Simulation summary

At the PBE level, Sn$_3$SiGe$_4$ (P3m1) (+1% uniaxial strain along [0001]) shows a calculated band gap of 0.0 eV.
At the PBE0 level, CsPbCl$_3$ (caesium lead chloride) (Pm$\bar{3}$m) (on the lattice of CsHgCl3) shows a calculated band gap of 2.5 eV.
According to PBE, AuCu3-type LuPt$_3$ has a calculated band gap of 0.0 eV.
At the HSE06 level, ThFeSe3 (Cmcm) shows a calculated band gap of 1.4 eV.
According to PBEsol, ZnSnPSb (Pmm2) (on the lattice of ZnSnPAs) has a calculated band gap of 0.0 eV.
When B6P (R-3m) is measured, the band gap is 3.35 eV. According to PBE, B$_6$P (boron subphosphide) (R$\bar{3}$m) has a calculated band gap of 2.5 eV.
Measurements on PbSnS2 (Pnma) find an optical gap of 1.05 eV. At the PBE level, PbSnS$_2$ (Pmm2) shows a calculated band gap of 0.0 eV.
According to PBE, Mo2PtAg (Pmm2) has a calculated band gap of 0.0 eV.
In the lab, unstrained CdS (wurtzite, zincblende) shows a band gap of 2.42 eV (300 K, direct). According to HSE06, CdS (P63mc) (-0.5% biaxial strain in the (10-10) plane) has a calculated band gap of 2.1 eV.
Experimentally, unstrained WSe2 (layer-type, P63/mmc) has a band gap of 1.2 eV. According to GFN1-xTB (tight binding), 2H-tungsten(IV) selenide (+4.5% shear strain between [1-100] and [0001]) has a calculated band gap of 1.3 eV.
At the TPSS level, CaPbTe2 (P4/mmm) (+1.6% biaxial strain in the (001) plane) shows a calculated band gap of 1.0 eV.
According to PBE0, InAl$_2$Sb$_3$ (P3m1) (+1% uniaxial strain along [1-100]) has a calculated band gap of 1.7 eV.
According to HSE06, Zn2SSe (P3m1) (at 3 GPa) has a calculated band gap of 2.6 eV.
At the GFN1-xTB (tight binding) level, TaWMo$_2$Se$_8$ (P$\bar{6}$m2) (-2.4% biaxial strain in the (0001) plane) shows a calculated band gap of 0.0 eV.
At the LDA level, NbMo$_2$ (I4/mmm) shows a calculated band gap of 0.0 eV.
As measured, Y2O3 (Ia-3) has a band gap of 5.8 eV. At the HSE06@PBE level, Y$_2$O$_3$ (yttrium sesquioxide) (R$\bar{3}$c) shows a calculated band gap of 6.1 eV.
At the PBE0 level, CaCl2-type calcium dibromide (Pnnm) shows a calculated band gap of 6.7 eV.
At the PBEsol level, MnFeNi2 (Pmmm) (+1.6% biaxial strain in the (001) plane) (remark: not the ground state) shows a calculated band gap of 0.0 eV.
According to HSE06, Au$_6$CdZrSe$_6$ (R3) has a calculated band gap of 1.2 eV.
According to revTPSS, LaNi$_3$B$_4$O$_{12}$ (R32) has a calculated band gap of 0.0 eV.
According to PBE, Si4GeSn3 (P2) has a calculated band gap of 0.0 eV.
At the r2SCAN level, SrC$_2$N$_2$S$_2$ (C2/c) (-3% biaxial strain in the (001) plane) shows a calculated band gap of 4.2 eV.
According to r2SCAN+D3(BJ), GeSiN2 (R3m) (-2% biaxial strain in the (0001) plane) has a calculated band gap of 1.9 eV.
When unstrained ZrO2 (phase not stated) is measured, the band gap is 5.6 eV (nominal reported gap). At the LDA level, anatase-type ZrO2 (I41/amd) (on the lattice of SnO2) shows a calculated band gap of 3.7 eV.
In the lab, In0.25Ga0.75N (alloy, wurtzite, P63mc) shows a band gap of 2.71 eV (film, spectroscopic ellipsometry). According to HSE06@PBE, InGa3N4 (Pm) has a calculated band gap of 1.9 eV.
According to PBEsol, a 2D sheet of WSSe (-0.75% uniaxial strain along a shortest lattice vector) has a calculated band gap of 1.8 eV.
At the LDA level, α-AuO$_2$F$_6$ (at 4.5 GPa) shows a calculated band gap of 0.0 eV.
At the HSE06@PBE level, BaCaZr$_2$O$_6$ (Amm2) (on the lattice of BaSrZr2O6) shows a calculated band gap of 5.3 eV.
At the HSE06@PBE level, SiP$_2$O$_7$ (silicon diphosphate) (P6$_3$/m) (+2% biaxial strain in the (0001) plane) shows a calculated band gap of 7.9 eV.
According to PBE, Cs$_2$PbSnICl$_5$ (Pmmm) has a calculated band gap of 1.2 eV.
At the PBEsol level, Pt$_2$NBr (P$\bar{4}$m2) shows a calculated band gap of 0.0 eV.
According to rSCAN, ZrGe$_2$SiO$_8$ (Imm2) (at 4 GPa) has a calculated band gap of 2.8 eV.